According to r²SCAN, copper indium oxide (CuInO2) (space group R3m) has a density of states within about 0.2 eV of the Fermi energy of 0.352 states/eV per atom and a Fermi velocity averaged over the Fermi surface of 1.855 10⁵ m/s.

At the GW (G0W0@PBE) level, SnTiSr2O6 (space group Pmm2) (in the Ba2TiSnO6 lattice) shows a theoretical direct band gap of 3.901 eV.

At the GGA-PBEsol level, AlIn3P2As2 (space group Amm2) (42% unlike-species pairs, Amm2 ordering) shows an energy relative to the ordered Pmm2 structure of 6.077 meV/atom.

According to AM05+U, minrecordite (ZnCaC2O6) has a theoretical direct band gap of 5.119 eV.

According to PET-MAD-S 1.6 (machine-learned potential), ordered SnS0.25Se0.75 (space group Pmmm) has a formation energy per atom of -0.4 eV per atom.

According to PET-MAD-S 1.6 (machine-learned potential), GaBaLiF6 (space group P312) has a bulk modulus K of 54 GPa.

In experiments on Bi2Te3 (R-3m), the hole mass is 0.21 m_e (300 K). According to GGA-PBE, dibismuth tritelluride (Bi2Te3) (space group Pnma) has a hole effective mass m_h* harmonically averaged over directions of 0.284 mₑ.

At the GFN1-xTB (tight binding) level, Mo4S6SeTe (space group Pm) (remark: doubtful: it relaxed to a cell whose proportions differ from the given one's by over 8%) shows a theoretical electronic band gap of 0.7 eV.

According to SevenNet-0 (machine-learned potential), NbBGe2 (space group R3m) (under an applied pressure of 20 GPa) has a volume per atom of 14 Å³ per atom.

As measured, GaAs (F-43m) has a volume of 22.59 Å³/atom (diffraction). According to GGA-PBE, rock-salt GaAs (space group Fm-3m) has a volume per atom of 20 Å³ per atom.

According to GGA-PBEsol, TaTiO4 (space group Cmmm) (under an applied pressure of 7.5 GPa) has a density of states within about 0.2 eV of the Fermi energy of 0.581 states/eV per atom, a DOS spin polarization near E_F of 8.99 % and a largest local spin magnetic moment μ_spin of 0.099 μB.

According to GGA-PBE, B2 CoAl (space group Pm-3m) has a volume per atom of 12 Å³ per atom.

According to GGA-PBE, NaBiO2 (space group P21/m) has a formation energy per atom of -1.2 eV per atom.

At the PET-MAD-S 1.6 (machine-learned potential) level, InCuAgIr (space group Pmmm) (under biaxial strain of -2.25% in the (001) plane, other dimensions fixed) shows an elastic strain energy of 19.44 meV/atom and an average in-plane stress (tensile positive) of -9.499 GPa.

According to LDA, Pt2SrPbO6 (space group P-6m2) (remark: doubtful: it includes the strain energy of another functional's geometry) has a formation energy per atom of -1.3 eV per atom.

At the PBE+D3(BJ) level, IrTaS4 (space group Pmn21) ((001) in-plane biaxial strain of +1.6%) shows a theoretical direct band gap of 0.365 eV.

According to GGA-PBEsol, a sheet of NbTe2 has a density of states within about 0.2 eV of the Fermi energy of 1.131 states/eV per atom.

At the SevenNet-0 (machine-learned potential) level, Ga2InScS6 (space group R3) shows a modulus of rigidity (Hill average) of 21.05 GPa, an aggregate Young's modulus Y (VRH) of 57.70 GPa, an elastic tensor component C11 of 114.3 GPa, an elastic tensor component C12 of 69.69 GPa, an elastic tensor component C13 of 50.48 GPa and an elastic tensor component C33 of 104.7 GPa.

Experimentally, ZrTe (P63/mmc) has a volume of 22.75 Å³/atom (diffraction). At the LAK level, NiAs-type ZrTe (space group P63/mmc) shows a volume per atom of 25 Å³ per atom.

According to GGA-PBE, AuScCl4 (space group C2/m) has a theoretical direct band gap of 1.059 eV.

At the PET-OMAD-S (machine-learned potential) level, GaSc2Y2N5 (space group C2/m) shows a bulk modulus K of 168 GPa.

At the WC level, CuVI2F (space group C2/m) (under an applied pressure of 3 GPa) shows a magnetization M of 0.0 μB/atom.

At the GGA-PBE level, WGeSi (space group Pm) ((001) in-plane biaxial strain of +1%) shows a longest Ge bond length in the first coordination shell of 2.766 Å and a strain perpendicular to the (001) plane of -0.346 %.

At the rev-vdW-DF2 level, Ge2Y2Te5 (space group P-3m1) shows a formation energy per atom of -0.8 eV per atom.